DFT results

hexagonal InN2PbTi4 (space group P-6m2), -3.6% (0001) biaxial strain | DFT (r2SCAN) | lattice parameter a: 3.054 angstrom | c-axis lattice parameter: 14.18 angstrom | density: 7.852 g/cm³ | mean nearest-neighbor separation: 2.315 angstrom | shortest N–neighbor distance in the first coordination shell: 2.083 angstrom | d_max from N to its first coordination shell: 2.107 angstrom
trigonal CGeHfNb (space group P-3m1), +2.4% (11-20) biaxial strain | DFT (r2SCAN) | density of states within about 0.2 eV of the Fermi energy: 0.376 states/eV per atom | E_strain: 16.38 meV per atom | half-trace of the in-plane stress tensor (compression negative): 7.221 GPa
tetragonal Cu2ScZn (space group P4/mmm), P4/mmm-ordered, unlike-pair fraction 67% | AM05 | density of states within about 0.4 eV of the Fermi energy: 0.690 states/eV per atom
Ti3V2 (space group R-3m) | SOGGA11 | heat of formation: 0.1 eV atom⁻¹
orthorhombic Al2LaO6Y (space group Pmma), Pmma-ordered, unlike-pair fraction 67% | TPSS (remark: doubtful) | directional harmonic mean hole mass ⟨1/m_h*⟩⁻¹: 1.417 m₀
rhombohedral Al3Ga2InP6 (space group R3), in the InGa2Al3As6 lattice | hybrid DFT (HSE06) | calculated E_g: 2.0 eV
trigonal HfNScTi (space group P-3m1) | hybrid DFT (HSE06) (remark: without LO-TO splitting) | highest phonon wavenumber at q = 0 (without LO–TO splitting): 504 cm-1
rhombohedral Cu3K2P2Rb (space group R-3m), +1.5% [11-20] uniaxial strain | DFT (r2SCAN) (remark: doubtful) | m_e*: 0.41 m₀
monoclinic Cu2S2SiTe2Zn (space group C2) | DFT-PBEsol | atomic volume: 21 A^3/atom
tetragonal iron digermanide (space group P4/mmm), spin-restricted | DFT (r2SCAN) | calculated E_g: 0.0 eV; vs lab value: FeGe2 (I4/mcm): band gap = 0 eV (metallic, no gap)
trigonal C6N6Na2Pt (space group P-31m) | DFT-PBEsol | minimum optical phonon frequency ω_min at the Γ point (imaginary modes negative): 75.07 cm-1 | mean electronic dielectric constant ε_∞: 2.502 | static refractive index n(0) averaged over directions: 1.582 | n_e − n_o: 0.025; vs lab value: C6N6Na2Pt (phase not stated): refractive index = 1.568 (single crystal, middle principal value)
tetragonal Al2NiRu2 (space group I4mm) | v2-sregTM | density of states within about 0.2 eV of the Fermi energy: 1.035 states/eV per atom
orthorhombic ordered Ba0.5Sr0.5Sn2O3 (space group Amm2) | hybrid DFT (HSE06) | m_e*: 0.23 m₀
Fe3Co4Ge2 (space group P-3m1) | hybrid DFT (HSE06) | density of states within about 0.2 eV of the Fermi energy: 0.175 states/eV per atom | spin polarization around the Fermi energy: 7.93 % | maximum local spin moment: 3.337 μB
triclinic C10H8BrNO2S (space group P-1) | rVV10 (remark: doubtful) | directional harmonic mean hole mass ⟨1/m_h*⟩⁻¹: 2.769 m₀
monoclinic BaS4Ti (space group C2/c), +2% (100) biaxial strain | DFT (r2SCAN) | calculated smallest valence-to-conduction band gap at the same k-point: 1.706 eV